Simulation summary

When PtSn4 (Ccce) is measured, the volume is 23.39 Å³/atom (diffraction). With DFT (PBEsol), we obtain for PtSn4 in No. 68 a cell volume per atom of 23 Å³/atom.

Calculations on LaMoP3 in No. 40 (at p = 1 GPa) with DFT (PBEsol) yield a calculated electronic band gap of 0.0 eV.